Computed values

Within MS-PBEl, ZrCr<sub>2</sub>SiC<sub>4</sub> (No. 156) is found to have an enthalpy of formation of 0.22 eV per atom.
Mg2Cd2ZnSe5 (Imm2) (on the lattice of Mg2Cd2ZnS5) was studied in r²SCAN0, where its onset energy of strong light absorption (abs. coeff. 10/μm) equals 4.698 eV, its reflectance at 589 nm equals 14.51 %, its n at 589 nm equals 2.231, its optical constant k at λ = 589 nm equals 0.000, its n at 193 nm equals 2.873 and its optical constant k at λ = 193 nm equals 0.805.
Within PET-OMAD-S (machine-learned potential), Zr<sub>2</sub>TiSi<sub>2</sub> (No. 127) (remark: without LO-TO splitting) is found to have a highest phonon wavenumber at q = 0 (without LO–TO splitting) of 414 1/cm.
beta-trilithium tantalate (P = 10 GPa) was studied in DFT-r2SCAN, where its calculated bandgap energy equals 5.00 eV. Experiment gives Li3TaO4 (C2/c) at ambient pressure a smallest direct gap of 4.85 eV (diffuse reflectance).